Simulation summary

| Formula | Symmetry | System | experiment | Method | Remark | Cell volume per atom [Å^3/atom] |
|---|---|---|---|---|---|---|
| ordered Zr0.5Ti0.5MoSi2 | Pmm2, no. 25 | - | - | DFT-r2SCAN | - | 15.7 |
| SrIn2Si2 (strontium indium silicide) | I4/mmm, no. 139 | - | - | PET-OMat-S (machine-learned potential) | - | 25.1 |
| Mg2Pb intermetallic | Fm-3m, no. 225 | at 8 gigapascals | Mg2Pb (Fm-3m) at ambient pressure: volume 26.62 Å³/atom (diffraction) | EAM (force field) | - | 25.6 |
| Mn3IrN (manganese iridium nitride) | Pm-3m, no. 221 | - | volume 11.98 Å³/atom (diffraction) | DFT-PBE | doubtful | 10.6 |